## Ga2Mn2Se5 (P-3m1)
r2SCAN+rVV10 results
remark: not the ground state
mean atomic volume: 23.0 Å3/atom

## ScTiAs2 (C2/m)
r²SCAN results
mean atomic volume: 19.0 Å3/atom

## CoLiNa2H6 (Fm-3m)
r²SCAN results
mean atomic volume: 8.5 Å3/atom

## ZnGaAlO4 (Imma)
LDA results
mean atomic volume: 9.7 Å3/atom

## BiAuPtBaSb (P21/m)
PBEsol results
mean atomic volume: 25.7 Å3/atom

## WSc (P4/nmm)
r²SCAN results
mean atomic volume: 19.8 Å3/atom

## CaBi (P4/mmm)
PBEsol results
mean atomic volume: 29.7 Å3/atom

## B1 cadmium oxide
r2SCAN+D4 results
mean atomic volume: 13.1 Å3/atom
measured: volume 12.94 Å³/atom (diffraction)

## GaSc4YN6 (P3m1)
PBEsol results
remark: doubtful: it relaxed to a cell whose proportions differ from the given one's by over 8%
mean atomic volume: 11.4 Å3/atom

## NbTa4C4 (I4/m)
r²SCAN results
mean atomic volume: 12.2 Å3/atom

## ScMo2In4 (I4/mmm)
MS0 results
mean atomic volume: 19.9 Å3/atom

## In2Ga6SrBa (P4mm)
PET-OMat-S (machine-learned potential) results
mean atomic volume: 24.8 Å3/atom

## Pd3Sc2Mg (P4/mmm)
r²SCAN results
mean atomic volume: 17.2 Å3/atom

## CoFeN2 (P-4m2)
PBEsol results
mean atomic volume: 9.2 Å3/atom

## Sc4FeAl3 (P4/mmm)
PBEsol results
mean atomic volume: 17.7 Å3/atom

## Co4Mn2SiGe (P4/mmm)
PBEsol results
mean atomic volume: 11.0 Å3/atom

## Ni4Pd4Co (I4/mmm)
EAM (force field) results
mean atomic volume: 12.9 Å3/atom

## PtPdTa8 (P-1)
PET-MAD-S 1.6 (machine-learned potential) results
mean atomic volume: 17.4 Å3/atom

## Hf2MgC (R3m)
PET-MAD-S 1.6 (machine-learned potential) results
mean atomic volume: 18.0 Å3/atom

## Zn6AgPd2 (P-62m)
r²SCAN results
mean atomic volume: 14.6 Å3/atom

## CoRu5Nb4 (C2/m)
PBEsol results
mean atomic volume: 14.8 Å3/atom

## tetragonal cesium perrhenate (I41/amd)
LDA results
mean atomic volume: 19.3 Å3/atom

## Al2Y3N5 (Immm)
SevenNet-0 (machine-learned potential) results
mean atomic volume: 12.6 Å3/atom

## Tl2ScLuSe4 (P2/m)
r²SCAN results
mean atomic volume: 27.1 Å3/atom